Computed values

[DFT (r2SCAN)] SrFe2OSe2 in Pmmn: magnetic moment = 0.00 μB per atom
[DFT (r2SCAN)] KZnAs in P6_3/mmc: volume = 26.2 Å³ per atom; vs measured: volume 26.43 Å³/atom (diffraction)
[DFT (r2SCAN)] LaIrSn in P-62m: magnetic moment = 0.00 μB per atom
[DFT (r2SCAN)] Mg3SeS2 in Cc: density = 2.51 g/cm³, energy above competing phases = 27 meV/atom, cohesive energy = 3.84 eV/atom
[DFT (r2SCAN)] α-MoGe2 (0 0 1) surface: surface energy = 1.70 J/m²
[DFT (r2SCAN)] MgRhSb (3 3 1) surface in F-43m: surface energy = 1.05 J/m²
[DFT (r2SCAN)] Y3Si in Pnma (remark: the magnetic order is undecided): largest atomic moment = 0.16 μB, magnetisation = 0.11 T, size of the spin polarisation at Fermi level = 19 %, lead of parallel spins over the best other order = 1 meV per magnetic atom
[r2SCAN+U] La4MgMo2O12 in R-3: formation energy = -3.14 eV per atom
[DFT (r2SCAN)] Ag2BeSnTe4 in I-42m: formation energy = -0.20 eV per atom
[DFT-PBEsol] cubic BAs in F-43m: shear modulus = 129 GPa, Young's modulus = 296 GPa; vs measured: shear modulus 128 GPa (zinc blende, single crystal, from measured elastic constants), Young's modulus 388 GPa (cubic, single crystal)
[revTPSS] Zr2FeCo3 in R-3m: density = 8.52 g/cm³, states at Fermi level = 0.96 per eV per atom
[hybrid DFT (HSE06)] Cu3PSe3S in Cm: volume = 20.0 Å³ per atom
[DFT (r2SCAN)] LaIr3Ge2 (20-21) surface in P6/mmm: work function = 4.07 eV
[r2SCANh] chalcopyrite-type LiPN2: formation energy = -0.99 eV per atom
[hybrid DFT (HSE06)] Ba3As14 in P2_1/c: calculated band gap = 1.86 eV
[the RPA on formation and cohesion (on r2SCAN's orbitals)] Ba2PCl in R-3m: cohesive energy by the RPA = 3.95 eV per atom, formation energy by the RPA = -1.93 eV per atom